crystal & symmetry & theory & remark & result & experiment \\
\hline
Mg2Co2NiSi & Cmcm & DFT-PBEsol & - & largest atomic moment 0.62 μB; magnetisation 0.00 T; size of the spin polarisation at Fermi level 0.00 %; lead of parallel spins over the best other order -4 meV per magnetic atom & - \\
MnFe3GeTe2 & No. 194 & DFT-r2SCAN & the magnetic order is undecided & largest atomic moment 4.30 μB; magnetisation 0.29 T; size of the spin polarisation at Fermi level 10 %; lead of parallel spins over the best other order -5 meV per magnetic atom & - \\
NaTi5O4 & No. 160 & r²SCAN+rVV10 & - & largest atomic moment 0.33 μB; magnetisation 0.04 T; size of the spin polarisation at Fermi level 38 %; lead of parallel spins over the best other order 19 meV per magnetic atom & - \\
CoRu7 & No. 187 & DFT-r2SCAN & - & largest atomic moment 1.44 μB; magnetisation 0.00 T; size of the spin polarisation at Fermi level 0.00 %; lead of parallel spins over the best other order -39 meV per magnetic atom & - \\
GdCu18In9Ga8O36 & No. 164 & DFT-r2SCAN & the magnetic order is undecided & largest atomic moment 6.82 μB & - \\
ScCo3C & Pm-3m & DFT-r2SCAN & - & largest atomic moment 1.24 μB; magnetisation 0.66 T; size of the spin polarisation at Fermi level 28 %; lead of parallel spins over the best other order 20 meV per magnetic atom & - \\
SrCoGe2 & No. 63 & DFT-r2SCAN & - & largest atomic moment 0.73 μB; magnetisation 0.00 T; size of the spin polarisation at Fermi level 0.00 %; lead of parallel spins over the best other order -8 meV per magnetic atom & - \\
HfV4O6 & No. 62 & r²SCAN+U & - & largest atomic moment 2.11 μB; magnetisation 0.00 T; lead of parallel spins over the best other order -465 meV per magnetic atom & - \\
Ho2Mn2O7 & No. 44 & r²SCAN+U & 4f moments left out; the magnetic order is undecided & largest atomic moment 2.66 μB; magnetisation 0.58 T; lead of parallel spins over the best other order 0.0 meV per magnetic atom & Ho2Mn2O7 (Fd-3m): saturation moment per atom = 1.127 μB (powder, SQUID saturation magnetisation at 5 K) \\
CsLa5Al2N2 & No. 123 & DFT-r2SCAN & the magnetic order is undecided & largest atomic moment 0.11 μB; magnetisation 0.02 T; size of the spin polarisation at Fermi level 4 % & - \\
Mg8TiHg7 & No. 25 & DFT-r2SCAN & - & largest atomic moment 1.07 μB; magnetisation 0.00 T; size of the spin polarisation at Fermi level 0.00 %; lead of parallel spins over the best other order -31 meV per magnetic atom & - \\
EuAg8Hg15Ga8S32 & P-4 & DFT-r2SCAN & the magnetic order is undecided & largest atomic moment 6.68 μB; magnetisation 0.05 T; lead of parallel spins over the best other order -1 meV per magnetic atom & - \\
MnFeNi4Rh2 & No. 123 & DFT-r2SCAN & - & largest atomic moment 3.56 μB; magnetisation 1.33 T; size of the spin polarisation at Fermi level 26 %; lead of parallel spins over the best other order 26 meV per magnetic atom & - \\
LiLa7Ni8O16(O2)8 & No. 1 & r²SCAN+U & the magnetic order is undecided & largest atomic moment 0.92 μB; magnetisation 0.00 T; lead of parallel spins over the best other order -2 meV per magnetic atom & - \\
Cu2Ni2Mo3O12 & Pnma & DFT-r2SCAN & - & largest atomic moment 1.60 μB; magnetisation 0.00 T; lead of parallel spins over the best other order -9 meV per magnetic atom & - \\
ordered K1.5Na0.5FeO4 & No. 15 & DFT-r2SCAN & - & largest atomic moment 1.27 μB; magnetisation 0.00 T; lead of parallel spins over the best other order -4 meV per magnetic atom & - \\